Calculated properties

Within MACE-MPA-0 (machine-learned potential), AgCuAsS3 in Cc, No. 9 is found to have an arithmetic mean of the Voigt and Reuss shear moduli of 15.09 GPa, a polycrystalline Young's modulus (Hill) of 40.76 GPa, a Voigt-Reuss-Hill Poisson ratio ν_VRH of 0.350, a polycrystalline longitudinal sound velocity of 3.805 km/s, a shear sound speed (polycrystalline) of 1.826 km/s and a Debye temperature from elastic wave velocities of 221.8 K.
Within GFN1-xTB (tight binding), In7P5As2 in R3m (+0.5% biaxial strain in the (0001) plane) is found to have a V/N of 27.1 Å³ per atom.
Within LDA, MnCo3 in Pm-3m (remark: doubtful) is found to have an average DOS within approximately ±0.2 eV of the Fermi level of 1.816 states/eV per atom and a Fermi-surface average of vF of 2.323 10⁵ m/s.
As measured, AlAs (F-43m) has a volume of 22.67 Å³/atom (diffraction). zinc-blende AlAs in F-43m, No. 216 was studied in PET-OMat-S (machine-learned potential), where its V/N equals 23.6 Å³ per atom.
Ti8CN3 in C222, No. 21 (at 8 GPa) was studied in PBEsol, where its calculated bandgap equals 0.00 eV.
ordered Cd0.5Zn0.5S0.5Se0.5 in P3m1, No. 156 was studied in Stillinger-Weber (force field), where its lowest optical-branch frequency at the BZ center (negative for an imaginary mode) equals 56.98 1/cm.
WTiO4 in P-421m, No. 113 (+3% biaxial strain in the (001) plane) was studied in CHGNet 0.3.0 (machine-learned potential) (remark: doubtful: it relaxed to a cell whose proportions differ from the given one's by over 8%), where its energy difference ΔE with respect to the unstrained lattice equals 5.986 meV/atom and its ⟨σ∥⟩ (tension positive) equals 3.701 GPa.
Within optB86b-vdW, Sr2ZrVS6 in P-3m1, No. 164 is found to have a magnetic moment of 0.05 Bohr magnetons per atom.
ordered InP0.5As0.5 in P-4m2, No. 115 was studied in PBE (remark: doubtful), where its arithmetic mean of the Voigt and Reuss shear moduli equals 25.18 GPa, its polycrystalline Young's modulus (Hill) equals 65.33 GPa, its C11 equals 91.59 GPa, its C12 equals 28.00 GPa, its C13 equals 41.78 GPa and its C33 equals 76.42 GPa.
Within MACE-MPA-0+D3(BJ) (machine-learned potential), hexagonal InGaO3 in P63/mmc (+3% uniaxial strain along [0001]) is found to have an energy difference ΔE with respect to the unstrained lattice of 6.149 meV/atom and an axial stress under uniaxial loading (tensile positive) of 5.603 GPa.
Within PBE, RuNiAl2 in P4/mmm, No. 123 is found to have a V/N of 12.9 Å³ per atom.
Pb3SSeTe in P3m1, No. 156 was studied in PBEsol, where its electron band mass equals 0.12 m0.
Within revPBE, VS2 in Pa-3, No. 205 (+2% biaxial strain in the (001) plane) is found to have a magnetic moment of 0.51 Bohr magnetons per atom.
Within MACE-MPA-0 (machine-learned potential), VNb2CN2 in Immm, No. 71 is found to have an arithmetic mean of the Voigt and Reuss shear moduli of 115.3 GPa, a polycrystalline Young's modulus (Hill) of 299.3 GPa, a Voigt-Reuss-Hill Poisson ratio ν_VRH of 0.297, a polycrystalline longitudinal sound velocity of 7.356 km/s, a shear sound speed (polycrystalline) of 3.950 km/s and a Debye temperature from elastic wave velocities of 602.3 K.
Within PBE+U, Cs3K3FeO4 in P63mc is found to have a V/N of 29.3 Å³ per atom.
Sn4Si4C5Ge3 in P3m1, No. 156 (-1.2% biaxial strain in the (0001) plane) was studied in rev-vdW-DF2, where its strain component in the direction normal to (0001) equals 0.425 %.
Pb3MgO4 in P4/mmm, No. 123 was studied in SevenNet-0 (machine-learned potential) (remark: doubtful: the cell is unstable against strain in DFT), where its C44 equals 0.39 GPa and its Voigt-Reuss-Hill Poisson ratio ν_VRH equals 0.371.
Within PBE+D3(BJ), InTaCl8 in P2, No. 3 is found to have an E_form of -1.30 eV/atom.
Within PBE, KBS2 in R3m, No. 160 is found to have a D_calc of 2.320 g/cm^3, an average nearest-neighbor distance ⟨dNN⟩ of 2.133 Å, a unit-cell parameter a of 3.486 Å, a c-axis length of 23.27 Å and a ⟨d⟩ from the K site to its 4 NNs of 2.930 Å.
Pd3Cu in Cmmm, No. 65 (-1.6% biaxial strain in the (001) plane) was studied in PW91, where its average DOS within approximately ±0.2 eV of the Fermi level equals 1.054 states/eV per atom and its Fermi-surface average of vF equals 3.402 10⁵ m/s.
Experimentally, unstrained SiO2 (rutile (stishovite), P42/mnm) has a highest zone-centre phonon of 967 cm⁻¹ (Raman scattering). Within PBEsol, beta-tridymite SiO2 (+0.8% uniaxial strain along [0001]) (remark: without LO-TO splitting) is found to have a highest-frequency Γ mode without LO–TO splitting of 1234 1/cm.
Within PBE+D4, CdS in P63mc, No. 186 (on the lattice of CdSe) is found to have a lowest optical-branch frequency at the BZ center (negative for an imaginary mode) of 45.41 1/cm.
Within GFN1-xTB (tight binding), ZrTi3N4 in C2/m (-0.75% uniaxial strain along [001]) is found to have an energy difference ΔE with respect to the unstrained lattice of 0.464 meV/atom and an axial stress under uniaxial loading (tensile positive) of -2.253 GPa.
Ag2PbSi in P63/mmc was studied in revPBE, where its E_form equals 0.55 eV/atom.